Q: What does DFT-LDA give for CrTlO2Cl2 (Pmm2)?
A: The mean atomic volume is 17.2 A^3/atom.

Q: What does TM give for Ni2Y2O5 (P4_2/m)?
A: The mean atomic volume is 11.4 A^3/atom.

Q: What does r2SCAN meta-GGA give for ScHfIrCu (F-43m)?
A: The mean atomic volume is 16.9 A^3/atom.

Task: estimate the SevenNet-0 (machine-learned potential) result for InTi2 (P6_3/mmc).
Answer: mean atomic volume 18.5 A^3/atom

Q: What does r2SCAN meta-GGA give for BeSiSb2 (I-42d)?
A: The mean atomic volume is 24.7 A^3/atom.

Task: estimate the r2SCAN meta-GGA result for Cr3K2CsTe6 (C2/m).
Answer: mean atomic volume 31.0 A^3/atom

Task: estimate the r2SCAN meta-GGA result for PtCoGe4 (R-3m).
Answer: mean atomic volume 16.3 A^3/atom

Task: estimate the r²SCAN+rVV10 result for Nb4SeS7 (P3m1).
Answer: mean atomic volume 19.9 A^3/atom

Q: What does r²SCAN+D3(BJ) give for In2TeS (R3m)?
A: The mean atomic volume is 31.1 A^3/atom.

Q: What does DFT (PBEsol) give for GaAuZr (P6_3mc)?
A: The mean atomic volume is 18.1 A^3/atom.

Task: estimate the SevenNet-l3i5 (machine-learned potential) result for Ga4Zn2Ag5 (C2/m).
Answer: mean atomic volume 17.6 A^3/atom

In the lab, PdRb2I6 (Fm-3m) shows a volume of 38.87 Å³/atom (diffraction).
Q: What does DFT (PBEsol) give for vacancy-ordered double perovskite PdRb2I6?
A: The mean atomic volume is 37.4 A^3/atom.

Task: estimate the SevenNet-0 (machine-learned potential) result for InAl3Sc4Y2N10 (C2/m).
Answer: mean atomic volume 11.5 A^3/atom

Task: estimate the r2SCAN meta-GGA result for Ti2WVC4 (C2/m).
Answer: mean atomic volume 9.9 A^3/atom

Q: What does r2SCAN meta-GGA give for monoclinic Cu2GeS3?
A: The mean atomic volume is 18.3 A^3/atom.

Task: estimate the DFT (PBEsol) result for ZnNiY2 (P4/mmm).
Answer: mean atomic volume 20.1 A^3/atom

Task: estimate the PET-OMat-S (machine-learned potential) result for CoTiGe2 (P4/nmm).
Answer: mean atomic volume 14.7 A^3/atom

When UAs (Fm-3m) is measured, the volume is 23.96 Å³/atom (diffraction).
Task: estimate the DFT (PBEsol) result for NaCl-type UAs.
Answer: mean atomic volume 22.9 A^3/atom

Task: estimate the DFT (PBEsol) result for Fe3S (I-4).
Answer: mean atomic volume 10.6 A^3/atom

Experimentally, Sb2OS2 (P-1) has a volume of 21.36 Å³/atom (diffraction).
Q: What does DFT (PBEsol) give for Sb2OS2 (Cmc2_1)?
A: The mean atomic volume is 20.6 A^3/atom.

Task: estimate the DFT-LDA result for Al2Ni (C2/m).
Answer: mean atomic volume 12.7 A^3/atom

Task: estimate the r2SCAN meta-GGA result for ScGa4YN6 (C2/m).
Answer: mean atomic volume 10.7 A^3/atom

In experiments on ZrPbO3 (Pbam), the volume is 14.27 Å³/atom (100 K, diffraction).
Q: What does MACE-MPA-0 (machine-learned potential) give for ZrPbO3 (R-3c)?
A: The mean atomic volume is 14.6 A^3/atom.

Task: estimate the r2SCAN meta-GGA result for FeRu3Sc4 (I4/mmm).
Answer: mean atomic volume 16.5 A^3/atom

Task: estimate the PET-OMAD-S (machine-learned potential) result for CsRbMgI4 (I4mm).
Answer: mean atomic volume 43.4 A^3/atom

In experiments on ZrO2 (P21/c), the volume is 11.88 Å³/atom (diffraction).
Q: What does rigid-ion Morse (force field) give for monoclinic ZrO2 (P2_1/c)?
A: The mean atomic volume is 11.8 A^3/atom.

Q: What does r2SCAN meta-GGA give for Ru12MoV3 (Imm2)?
A: The mean atomic volume is 13.6 A^3/atom.

Q: What does r2SCAN meta-GGA give for Sn6AuPt2 (P-31m)?
A: The mean atomic volume is 25.1 A^3/atom.

Q: What does MACE-MPA-0 (machine-learned potential) give for SrSbO2Cl (P21/m)?
A: The mean atomic volume is 21.7 A^3/atom.

Task: estimate the HSE06 hybrid DFT result for PdPtGe (P4/nmm).
Answer: mean atomic volume 15.8 A^3/atom

Q: What does DFT (PBEsol) give for MoW5 (P4/mmm)?
A: The mean atomic volume is 15.6 A^3/atom.

Q: What does DFT (PBEsol) give for AlGa2NiRu2TiHf2 (Pm)?
A: The mean atomic volume is 15.5 A^3/atom.